First-principles data

| Crystal | Symmetry | System | Method | Remark | Result | experiment |
|---|---|---|---|---|---|---|
| GeSi2N4 | P2_1/m, no. 11 | neutral vacancy on the N sublattice (site 2 of 4), 28-site supercell | DFT (LDA) | - | average outward breathing displacement of the defect's nearest neighbours -0.071 Å; largest displacement of a host atom 0.135 Å | - |
| Y3InN4 | I4/mmm, no. 139 | substitutional Sn on the In site, 1 in every 4 substituted | PET-OMat-S (machine-learned potential) | - | substitutional energy 0.37 eV | - |
| In2Ga3As4Sb | Cm, no. 8 | (010) surface, d_slab = 4.2 Å | DFT-PBEsol | - | mean NN distance 2.476 Å; slab thickness between the outermost nuclei 3.071 Å; shortest interatomic distance 2.412 Å | - |
| MgZn3Ge4O12 | C2, no. 5 | - | MACE-MPA-0 (machine-learned potential) | - | Hill-averaged shear modulus G_H 35.03 GPa; E_VRH 88.99 GPa; maximum zone-centre phonon frequency ω_max of the modelled cell 799.8 cm^-1; mixing enthalpy with respect to C2/c MgGeO3 and C2/c ZnGeO3 -1.463 meV atom⁻¹; VRH Poisson's ratio 0.270; longitudinal wave velocity of the polycrystalline aggregate 4.826 km s⁻¹ | - |
| Zr6FeS2 | P-62m, no. 189 | - | MACE-MPA-0 (machine-learned potential) | - | volume 18.3 A^3/atom | - |
| WCoB | Pnma, no. 62 | - | DFT-PBEsol | - | lattice constant a 5.685 Å; b lattice parameter 3.229 Å; cell length c 6.563 Å; volumetric mass density 13.98 g/cm³; mean NN distance 2.170 Å; shortest interatomic distance 2.075 Å | a = 5.745, b = 3.203, c = 6.652 Å (diffraction, on the paper's own axes), density 13.69 g/cm³ |
| Ta4RuNi | I422 | (100) surface, 9.4 Å film | DFT-PBE | - | density of states within about 0.2 eV of the Fermi energy 1.153 states/eV per atom | - |
| PbSiGe2 | P3m1 | (11-20) surface, 10.4 Å film | DFT (LDA) | - | EA 4.61 eV | - |
| L12 MnPt3 | Pm-3m | (111) surface, 15.6 Å film | DFT (r2SCAN) | - | computed E_g 0.00 eV | - |
| LiS | P6_3/mmc, no. 194 | - | DFT (r2SCAN) | - | volume 16.3 A^3/atom | - |
| Cd3SeTe2 | P3m1 | (11-20) surface, 6.7 Å film | DFT (LDA) | - | surface energy per unit area 0.38 J m-2 | - |
| Sr2CuO2I2 | I4/mmm | sheet, 3 layers | PBE+D3(BJ) | - | computed E_g 0.00 eV | - |
| GaAlO3 | R32, no. 155 | - | DFT-PBEsol | - | lattice constant a 4.894 Å; cell length c 13.23 Å | - |
| WGeSi | C2/m, no. 12 | (100) surface, d_slab = 12.0 Å | DFT (r2SCAN) | doubtful: it includes the strain energy of another functional's geometry | surface energy per unit area 2.09 J m-2 | - |
| MgC2 | I4/mmm, no. 139 | (001) surface, d_slab = 16.9 Å | DFT-PBEsol | doubtful: the cells may differ in a second way, such as a distortion that only some of them made, so their differences needn't come from the stated change | EA 4.88 eV | - |
| CuAgIn2Se4 | I-4, no. 82 | - | DFT-PBE | - | Hill-averaged shear modulus G_H 17.38 GPa; E_VRH 46.64 GPa; mixing enthalpy with respect to I-42d CuInSe2 and I-42d AgInSe2 3.832 meV atom⁻¹; VRH Poisson's ratio 0.342; longitudinal wave velocity of the polycrystalline aggregate 3.628 km s⁻¹; transverse acoustic velocity v_T in polycrystalline form 1.780 km s⁻¹ | - |